Calculated properties

- As4Ba3Cd2Cu2 [P-3m1]: DFT (PBEsol) Hill-averaged shear modulus G_H 33.23 GPa, modulus of elasticity (Hill average) 83.11 GPa, C11 109.1 GPa, C12 34.66 GPa, C13 32.27 GPa, C33 86.86 GPa
- C2CdNiO6 [R-3], biaxially strained by +2% in the (0001) plane, cell otherwise fixed: DFT (PBEsol) (remark: without LO-TO splitting) top zone-centre optical mode 1373 1/cm
- ordered Al2STe1.5Se0.5 [P1]: r2SCAN meta-GGA atomic volume 28.4 Å³/atom
- LiNaRaSe4Sn [I-4]: DFT (PBEsol) ε_∞ (isotropic average) 5.861, n_avg (long-wavelength limit, mean over directions) 2.421, signed birefringence (n_ε − n_ω) -0.017
- Hf3MgN [Pm-3m]: DFT (PBEsol) formation energy per atom -0.71 eV atom⁻¹
- tantalum digermanide [P4/nmm]: r2SCAN+SOC formation energy per atom -0.13 eV atom⁻¹
- Ba2IrO6 [Fm-3m]: MACE-MPA-0 (machine-learned potential) Hill-averaged shear modulus G_H 16.35 GPa, modulus of elasticity (Hill average) 44.45 GPa, C11 72.60 GPa, C12 42.84 GPa, C44 17.41 GPa, VRH Poisson's ratio 0.360
- AgCdLaP2 [P3m1]: PET-OMat-S (machine-learned potential) bulk modulus 71 GPa
- antiperovskite Sc3InN [Pm-3m], -3.6% uniaxial strain along [110], other dimensions held: OFR2 near-Fermi-level density of states (DOS, window half-width ≈ 0.2 eV) 0.453 states/eV per atom, strain-induced change in total energy 18.12 meV atom⁻¹, σ_uniaxial (tensile > 0) -9.481 GPa
- molybdenum(IV) selenide [R-3m]: BEEF-vdW near-Fermi-level density of states (DOS, window half-width ≈ 0.2 eV) 0.377 states/eV per atom, ⟨v_F⟩ 3.297 10⁵ m/s
- YRuZn [P-6m2]: r2SCAN meta-GGA formation energy per atom -0.29 eV atom⁻¹
- 8H-carborundum, uniaxial [0001] strain of +3%: r2SCAN meta-GGA unit cell dimension a 3.072 Å, unit cell dimension c 20.74 Å, mass per unit volume 3.143 g/cm³, avg. NN distance r_NN 1.892 Å, distance from carbon to the closest atom in its first coordination shell 1.891 Å, d_max from C to its first coordination shell 1.939 Å [experimental value: unstrained SiC (8H, P63mc): a = 3.078, c = 20.108 Å; unstrained SiC (phase not stated): density = 3.2 g/cm³ (fibre)]
- BaIn3Zn [I4mm]: MS1 formation energy per atom -0.44 eV atom⁻¹
- magnetite (ferrosoferric oxide), uniaxial [001] strain of +3%: r2SCAN meta-GGA (remark: without LO-TO splitting) top zone-centre optical mode 610 1/cm [experimental value: unstrained Fe3O4 (magnetite, Fd-3m): highest zone-centre phonon = 668 cm⁻¹ (single crystal, A1g, highest of the Raman-active modes, polarized Raman)]
- ordered HgS0.75Se0.25 [Pmm2]: r2SCAN meta-GGA mass per unit volume 7.548 g/cm³, avg. NN distance r_NN 2.579 Å, unit cell dimension a 4.234 Å, unit-cell edge length b 8.479 Å, unit cell dimension c 5.990 Å, mean distance d_avg of the 4 nearest atoms from the Hg site 2.595 Å
- CN3NbTi3 [R3m]: r2SCAN meta-GGA ρ_ph(300 K) in the ab plane 23.93 μΩ cm, phonon-limited resistivity along the c axis at 300 K 41.77 μΩ cm, electron-phonon coupling constant λ 0.788, electronic MFP λ_e (T = 300 K) 3.249 nm
- tin(IV) sulfide [R-3m], uniaxial [1-100] strain of +3%: PBEsol0 calculated E_g 2.63 eV [experimental value: unstrained SnS2 (P-3m1): band gap = 2.34 eV (indirect absorption edge at 5-300 K)]
- AsB2N [P-4m2]: HISS calculated minimum vertical band gap 1.223 eV
- Ga5P3As2 [Cm], at 1 GPa: DFT (PBEsol) d_max from P to its first coordination shell 2.360 Å, change in cell volume -1.224 %
- cesium lead tribromide [R-3c], -1.5% biaxial strain parallel to (0001): ωB97X calculated E_g 6.67 eV
- ordered HfS1.25Te0.75 [P3m1]: DFT-LDA near-Fermi-level density of states (DOS, window half-width ≈ 0.4 eV) 0.277 states/eV per atom
- As4Ga4MgSe [R3m]: DFT (PBEsol) m_e* 0.04 m_0
- Mo4ZnGaC2 [P-6m2]: DFT (PBEsol) (remark: without LO-TO splitting) top zone-centre optical mode 648 1/cm
- BaCdSn [P6_3/mmc]: DFT-LDA near-Fermi-level density of states (DOS, window half-width ≈ 0.2 eV) 0.235 states/eV per atom
- MoNb3W4 [Cm], +0.75% biaxial strain parallel to (001): DFT (PBEsol) (remark: without LO-TO splitting) top zone-centre optical mode 275 1/cm
- ordered BeCdS1.5Se0.5 [P3m1]: TASK calculated minimum vertical band gap 2.463 eV
- Na2CoSnO4 [P2/m]: HSE06 hybrid DFT highest spin moment of any atom 2.698 Bohr magnetons
- Ba6Cd2In3Na [Immm], biaxially strained by +2% in the (010) plane, cell otherwise fixed: PET-OMAD-S (machine-learned potential) strain-induced change in total energy 4.078 meV atom⁻¹, average in-plane stress (tensile positive) 0.827 GPa
- BiGaF6 [R-3], -0.5% biaxial strain in the (11-20) plane: r2SCAN meta-GGA strain-induced change in total energy 0.157 meV atom⁻¹, average in-plane stress (tensile positive) -0.331 GPa
- BiOSbSr4 [I4mm]: DD-r2SCANH calculated minimum vertical band gap 2.068 eV
- L12 Pt3Ga [Pm-3m]: r2SCAN meta-GGA (remark: without LO-TO splitting) top zone-centre optical mode 194 1/cm
- Hf2ZnC [P63/mmc]: DFT-LDA near-Fermi-level density of states (DOS, window half-width ≈ 0.2 eV) 0.643 states/eV per atom